{"formula": "Ba4Bi2O", "sg": "I4/mmm", "xc": "HSE06", "calculated energy gap [eV]": 1.05}
{"formula": "BaMg4SiAs2", "sg": "P6_3/mmc", "xc": "HSE06", "calculated energy gap [eV]": 1.10}
{"formula": "Rb5Sn2I3", "sg": "C2", "xc": "HSE06", "calculated energy gap [eV]": 1.40}
{"formula": "KAg2AsO4", "sg": "I-42m", "xc": "PBE", "calculated energy gap [eV]": 0.24}
{"formula": "K3Au3Sb2", "sg": "R-3m", "xc": "HSE06", "calculated energy gap [eV]": 1.39}
{"formula": "PtO2", "sg": "I4/m", "xc": "HSE06+D3", "calculated energy gap [eV]": 2.29, "lab value": "PtO2 (P-3m1): band gap 1.8 eV (nanostructure, quoted from Jin et al.)"}
{"formula": "Cs3AlF6", "sg": "R-3", "xc": "DD-r2SCANH with spin-orbit coupling", "calculated energy gap [eV]": 11.84}
{"formula": "NaBiP2S6", "sg": "R3", "xc": "HSE06", "calculated energy gap [eV]": 2.65}
{"formula": "CeFeSi", "sg": "P4/nmm", "xc": "r2SCAN", "calculated energy gap [eV]": 0.00}
{"formula": "ScGeBO5", "sg": "C2/c", "xc": "HSE06", "calculated energy gap [eV]": 6.09}
{"formula": "SrHI", "sg": "P4/nmm", "xc": "HSE06", "calculated energy gap [eV]": 4.31}
{"formula": "CsBiO2", "sg": "C2/c", "xc": "HSE06", "calculated energy gap [eV]": 3.42}
{"formula": "Fe(OH)2F", "sg": "C2", "xc": "BEEF-vdW", "calculated energy gap [eV]": 1.19}
{"formula": "LiLuTeSe", "sg": "P-3m1", "xc": "HSE06", "calculated energy gap [eV]": 1.25}
{"formula": "Na2EuHg2", "sg": "P-3m1", "xc": "PBE", "calculated energy gap [eV]": 0.00}
{"formula": "LaCrSe3", "sg": "Pnma", "xc": "HSE06", "calculated energy gap [eV]": 0.60}
{"formula": "Li2Ti2MoOF14", "sg": "I4_1/a", "xc": "HSE06", "calculated energy gap [eV]": 5.56}
{"formula": "Li2FeBO4", "sg": "I2_12_12_1", "xc": "r2SCAN+U", "calculated energy gap [eV]": 2.31}
{"formula": "Rb2PtAs2", "sg": "Cmcm", "xc": "HSE06", "calculated energy gap [eV]": 1.63}
{"formula": "HgTe", "sg": "C2/c", "xc": "HSE06", "calculated energy gap [eV]": 1.30, "lab value": "HgTe (F-43m): band gap 0.0 eV (300 K)"}
{"formula": "LuCuMo2O8", "sg": "P-1", "xc": "HSE06", "calculated energy gap [eV]": 1.69}
{"formula": "Li5BiS4", "sg": "R-3m", "xc": "r2SCAN+rVV10", "calculated energy gap [eV]": 1.74}
{"formula": "LuMn2B2", "sg": "I4/mmm", "xc": "r2SCAN", "calculated energy gap [eV]": 0.00}
{"formula": "Cr3Se3Br2Cl", "sg": "P31m", "xc": "r2SCAN+rVV10", "calculated energy gap [eV]": 1.56}